DFT results

According to PBEsol, Zn2SSe (P3m1) (remark: without LO-TO splitting) has a highest-frequency Γ mode without LO–TO splitting of 302 1/cm. At the PBEsol level, KCu2Se2 (I4/mmm) (remark: without LO-TO splitting) shows a highest-frequency Γ mode without LO–TO splitting of 199 1/cm. According to PBEsol, zinc-blende BP (F-43m) (at 10 GPa) (remark: without LO-TO splitting) has a highest-frequency Γ mode without LO–TO splitting of 854 1/cm. As measured, BP (zinc blende, F-43m) at ambient pressure has a highest zone-centre phonon of 794 cm⁻¹ (300 K, Raman scattering). According to PBEsol, BeZn<sub>2</sub>Se<sub>3</sub> (I-4m2, tetragonal) (remark: without LO-TO splitting) has a highest-frequency Γ mode without LO–TO splitting of 509 1/cm. As measured, BeZn2Se3 (alloy, F-43m) has a highest zone-centre phonon of 466 cm⁻¹ (Raman backscattering). According to PET-OMAD-S (machine-learned potential), MoSiC2 (R3m) (remark: without LO-TO splitting) has a highest-frequency Γ mode without LO–TO splitting of 779 1/cm. At the r2SCAN level, B2 WMo (remark: without LO-TO splitting) shows a highest-frequency Γ mode without LO–TO splitting of 187 1/cm. According to PBEsol, CaF2-type CoSi<sub>2</sub> (uniaxial [110] strain of +1%) (remark: without LO-TO splitting) has a highest-frequency Γ mode without LO–TO splitting of 345 1/cm. According to PBEsol, TiRu<sub>3</sub>Al<sub>2</sub> (P-3m1, trigonal) (remark: without LO-TO splitting) has a highest-frequency Γ mode without LO–TO splitting of 350 1/cm. At the PBEsol level, CaCN<sub>2</sub> (R-3m, rhombohedral) (+1.5% (0001) biaxial strain, out-of-plane dimension fixed) (remark: without LO-TO splitting) shows a highest-frequency Γ mode without LO–TO splitting of 2067 1/cm. Experiment gives unstrained CaCN2 (R-3m) a highest zone-centre phonon of 2031 cm⁻¹ (powder, IR absorption). At the PBEsol level, rock salt LaS (-2.4% (001) biaxial strain) (remark: without LO-TO splitting) shows a highest-frequency Γ mode without LO–TO splitting of 303 1/cm. At the r2SCAN level, TaWMo<sub>2</sub> (Fm-3m, cubic) (remark: without LO-TO splitting) shows a highest-frequency Γ mode without LO–TO splitting of 238 1/cm. At the PET-OMAD-S (machine-learned potential) level, ZrTaCu<sub>2</sub> (P-6m2, hexagonal) (remark: without LO-TO splitting) shows a highest-frequency Γ mode without LO–TO splitting of 212 1/cm. At the CHGNet 0.3.0 (machine-learned potential) level, GaInN<sub>2</sub> (R3m, rhombohedral) (remark: without LO-TO splitting) shows a highest-frequency Γ mode without LO–TO splitting of 563 1/cm. According to PBEsol, BeZnSeTe (P3m1, trigonal) (-1.5% (0001) biaxial strain) (remark: without LO-TO splitting) has a highest-frequency Γ mode without LO–TO splitting of 519 1/cm. At the LDA level, B1 MgO (remark: without LO-TO splitting) shows a highest-frequency Γ mode without LO–TO splitting of 409 1/cm. In the lab, MgO (Fm-3m) shows a highest zone-centre phonon of 396 cm⁻¹ (rocksalt, single crystal, 300 K, infrared spectroscopic ellipsometry). At the PET-MAD-S 1.6 (machine-learned potential) level, WIr<sub>2</sub>Ag (P4/mmm, tetragonal) (remark: without LO-TO splitting) shows a highest-frequency Γ mode without LO–TO splitting of 191 1/cm. At the PET-OMAD-S (machine-learned potential) level, rock salt TiC (Fm-3m, cubic) (at 12 GPa) (remark: without LO-TO splitting) shows a highest-frequency Γ mode without LO–TO splitting of 546 1/cm. According to rev-vdW-DF2, w-BN (P63mc) (remark: without LO-TO splitting) has a highest-frequency Γ mode without LO–TO splitting of 1116 1/cm. When BN (hexagonal, AA' stacking, P63/mmc) is measured, the highest zone-centre phonon is 1366 cm⁻¹ (Raman spectroscopy). At the PET-OMAD-S (machine-learned potential) level, TiPt2Al (P4mm) (remark: without LO-TO splitting) shows a highest-frequency Γ mode without LO–TO splitting of 308 1/cm. According to MACE-MPA-0+D3(BJ) (machine-learned potential), CsZnCl3 (Pm-3m) (remark: without LO-TO splitting) has a highest-frequency Γ mode without LO–TO splitting of 207 1/cm. According to PBEsol, L12 ScAl3 (Pm-3m) (at 10 GPa) (remark: without LO-TO splitting) has a highest-frequency Γ mode without LO–TO splitting of 388 1/cm. At the PBEsol level, wurtzite InN (P6<sub>3</sub>mc, hexagonal) (at 6 GPa) (remark: without LO-TO splitting) shows a highest-frequency Γ mode without LO–TO splitting of 592 1/cm. Experimentally, InN (F-43m) has a highest zone-centre phonon of 457 cm⁻¹ (film, Raman scattering). According to PBEsol, CuAu-ordered AlGaAs<sub>2</sub> (P-4m2, tetragonal) (remark: without LO-TO splitting) has a highest-frequency Γ mode without LO–TO splitting of 367 1/cm. According to PBEsol, fluorite-type SrCl<sub>2</sub> (at 3 GPa) (remark: without LO-TO splitting) has a highest-frequency Γ mode without LO–TO splitting of 202 1/cm. According to MEAM (force field), L12 PdCu<sub>3</sub> (Pm-3m, cubic) (remark: without LO-TO splitting) has a highest-frequency Γ mode without LO–TO splitting of 212 1/cm. At the PET-OMat-S (machine-learned potential) level, hcp Cd (P6<sub>3</sub>/mmc, hexagonal) (ε = +1.6% along [0001], all other strain components zero) (remark: doubtful: it relaxed to a cell whose proportions differ from the given one's by over 8%; without LO-TO splitting) shows a highest-frequency Γ mode without LO–TO splitting of 87 1/cm. According to PBEsol, rhombohedral BaTiO<sub>3</sub> (remark: without LO-TO splitting) has a highest-frequency Γ mode without LO–TO splitting of 519 1/cm. Experimentally, BaTiO3 (R3m) has a highest zone-centre phonon of 522 cm⁻¹ (single crystal, Raman scattering). According to PBE, RhCuAl<sub>2</sub> (P4/mmm, tetragonal) (remark: without LO-TO splitting) has a highest-frequency Γ mode without LO–TO splitting of 354 1/cm. At the PET-OMat-S (machine-learned potential) level, TaNbN (P3m1, trigonal) (remark: without LO-TO splitting) shows a highest-frequency Γ mode without LO–TO splitting of 521 1/cm. According to MACE-MPA-0 (machine-learned potential), TaPt<sub>2</sub>Al (P4/mmm, tetragonal) (remark: without LO-TO splitting) has a highest-frequency Γ mode without LO–TO splitting of 282 1/cm. At the PBEsol level, hcp Re (P6<sub>3</sub>/mmc, hexagonal) (+1.5% (10-10) biaxial strain) (remark: without LO-TO splitting) shows a highest-frequency Γ mode without LO–TO splitting of 120 1/cm. At the PBEsol level, BaS<sub>3</sub> (P-42<sub>1</sub>m, tetragonal) (remark: without LO-TO splitting) shows a highest-frequency Γ mode without LO–TO splitting of 456 1/cm.